According to r²SCAN, SnGeSi2O8 (space group P3) (at 4 GPa) has a change in cell volume of -8.688 %. According to GGA-PBEsol, Sr2HfTiO6 (space group P4/mmm) (+1.2% uniaxial strain along [001]) has a ⟨ε_⊥⟩ of -0.230 %. According to GGA-PBEsol, Ti3Co3Ge2Si (space group P-6) (+2% biaxial strain in the (0001) plane, other dimensions held) (remark: doubtful) has an energy relative to the unstrained structure of 13.00 meV per atom. According to mBJ, Pb2SnTiO6 (space group P4mm) has a direction-averaged hole mass m_h (harmonic mean) of 0.833 mₑ. At the GGA-PBE level, LiPt4Au2Cd (space group Pmmm) (+1.2% biaxial strain in the (001) plane) shows a volume of 16.5 Å3/atom. According to HSE, SnSi5Ge6 (space group Cm) has a calculated band gap E_g of 0.84 eV. At the MACE-MPA-0 (machine-learned potential) level, In2Ga2AlN5 (space group Imm2) (+1% biaxial strain in the (001) plane) shows an energy relative to the unstrained structure of 1.446 meV per atom and a direction-averaged in-plane stress σ_ip (positive for tension) of 1.754 GPa. At the GGA-PBE level, TaP (space group P-6m2) (on the lattice of MoP) shows an average nearest-neighbor distance of 2.460 angstrom and an average distance from the Ta site to its 6 nearest neighbors of 2.460 angstrom. According to GGA-PBEsol, t-HfO2 (-2.4% biaxial strain in the (001) plane) has an energy relative to the unstrained structure of 25.63 meV per atom and a direction-averaged in-plane stress σ_ip (positive for tension) of -15.97 GPa. In experiments on BAs (F-43m), the volume is 13.63 Å³/atom (diffraction). At the LDA level, BAs (space group P-6m2) shows a volume of 17.6 Å3/atom. At the PET-OMat-S (machine-learned potential) level, HgZnSTe (space group R3m) shows a lowest Γ-point phonon frequency excluding acoustic modes (imaginary reported as negative) of 22.19 cm^-1. At the MACE-MPA-0 (machine-learned potential) level, CdZnO2 (space group Cm) shows a formation enthalpy of -1.33 eV atom⁻¹.